mBEEF run on Mg4IrPtAl2 [P-6m2] finished: density of states within about 0.2 eV of the Fermi energy = 0.420 states/eV per atom
PBEsol run on InAl2 [P-3m1], -1% biaxial strain in the (0001) plane finished: lowest zone-center optical phonon frequency (negative if imaginary) = 41.23 cm⁻¹
PBEsol run on Pd2PtHg2O8 [C2/m] (remark: doubtful: two programs disagree under PBEsol) finished: optical constant k at λ = 193 nm = 1.188
LDA run on C40 niobium disilicide [P6422] finished: enthalpy of formation = -0.64 eV atom⁻¹; vs experiment: formation enthalpy = -161 kJ/mol (give or take 0.017, at 298 K)
optB88-vdW run on ordered MoS0.5SeTe0.5 [P3m1], +3% biaxial strain parallel to (0001), zero out-of-plane strain (remark: doubtful: the gap is so narrow that the bands may be crossed or inverted) finished: calculated energy gap = 0.02 eV
TASK run on Co2BiAsS2 [P21], in the unit cell of Ir2BiAsS2 finished: calculated direct band gap = 0.744 eV
SCAN run on monoclinic NbTe2 [C2/m], +1.5% uniaxial strain along [010] finished: density of states within about 0.2 eV of the Fermi energy = 0.407 states/eV per atom
PBEsol run on MgLa2SiO6 [R-3] finished: volume = 11.0 Å³ per atom
PET-OMat-S (machine-learned potential) run on HfZrV2N4 [R3m] finished: bulk elastic modulus = 239 GPa
PBEsol run on CaMgPH [P63mc] finished: volume = 18.2 Å³ per atom
EAM (force field) run on Pt5Ag [P-62m] finished: modulus of rigidity (Hill average) = 60.92 GPa, aggregate Young's modulus Y (VRH) = 169.3 GPa, elastic modulus C11 = 377.6 GPa, elastic modulus C12 = 236.3 GPa, elastic modulus C13 = 187.3 GPa, elastic modulus C33 = 343.8 GPa
PBEsol run on Cd3ZnS2Se2 [P3m1] finished: volume = 25.0 Å³ per atom